DFT results

Ag$_3$CuPd$_2$Sn$_2$ (Amm2) was studied in PBEsol, where its V/N equals 16.5 Å³/atom. Ca$_2$Cu$_2$AsSb (P-6m2) (+1.2% biaxial strain in the (10-10) plane) was studied in HSE06, where its V/N equals 22.3 Å³/atom. Within r2SCAN+D3(BJ), Ta$_2$Nb$_7$ (C2/m) is found to have a V/N of 17.7 Å³/atom. SiC (P-6m2) (at 3 GPa) was studied in BEEF-vdW, where its V/N equals 13.4 Å³/atom. Experimentally, SiC (R3m) at ambient pressure has a volume of 10.33 Å³/atom (diffraction).